| crystal | space group | case | functional | remark | result | measured |
|---|---|---|---|---|---|---|
| Al3AsSb2 | Imm2 | +2.4% equibiaxial strain in (001) | DFT (LDA) | - | atomic volume 27.1 Å^3/atom | - |
| TiNbN2 | C2/m | - | DFT-PBE | - | DOS within ~0.4 eV of E_F 0.420 states/eV per atom | - |
| InAlP2 | P-4m2 | -0.5% equibiaxial strain in (001) | DFT-PBE | - | lowest ω_opt(Γ) (< 0 if imaginary) 99.36 cm⁻¹; average ε_∞ 9.421; n_∞ (orientational average) 3.069 | InAlP2 (alloy, F-43m): refractive index = 2.9251 (film, at 1735.21 nm, spectroscopic ellipsometry at 1.735 µm) |
| Zr3Ni3C | Fd-3m | - | DFT-PBE | - | heat of formation -0.52 eV atom⁻¹ | - |
| 24R-silicon carbide | R3m | -2.4% equibiaxial strain in (0001) | DFT-PBE | - | E(ε) − E(0) 23.19 meV/atom; mean in-plane stress σ_∥ (positive = tensile) -15.35 GPa | - |
| BiInBr6 | - | sheet, +1.2% biaxial strain in its plane | hybrid DFT (HSE06) | - | theoretical bandgap 4.00 eV | - |
| Y2ScAlO6 | I4/m | - | MACE-MPA-0 (machine-learned potential) | without LO-TO splitting | highest Γ-point phonon frequency 753 cm⁻¹ | - |
| Ga2Al3P3As2 | Cm | -3% equibiaxial strain in (100) | DFT-PBE | - | theoretical minimum vertical band gap 1.582 eV | - |